DFT results

## Ni4GeS8 [F-43m, cubic]
PET-OMat-S (machine-learned potential) results
C44: 28.31 GPa
Poisson's ratio (Hill): 0.357
aggregate compressional wave velocity V_P: 4.518 km/s
v_t (polycrystal): 2.131 km/s
elastic-constant Debye temperature T_D: 274.7 K

## LiMg2Hg [Fm-3m, cubic]
r²SCAN+D3(BJ) results
C44: 57.44 GPa
Poisson's ratio (Hill): 0.223
aggregate compressional wave velocity V_P: 4.138 km/s
v_t (polycrystal): 2.471 km/s
elastic-constant Debye temperature T_D: 306.9 K

## CuAlOSe [R3m, rhombohedral]
SevenNet-0 (machine-learned potential) results
remark: doubtful: it relaxed to a cell whose proportions differ from the given one's by over 8%
C44: 1.53 GPa
Poisson's ratio (Hill): 0.448

## tetragonal indium(II) telluride
PBEsol results
C44: 18.05 GPa
Poisson's ratio (Hill): 0.234
aggregate compressional wave velocity V_P: 2.711 km/s
v_t (polycrystal): 1.598 km/s
elastic-constant Debye temperature T_D: 168.8 K
lab value: Debye temperature 169 K (single crystal, calorimetric, T^3 term of the specific heat)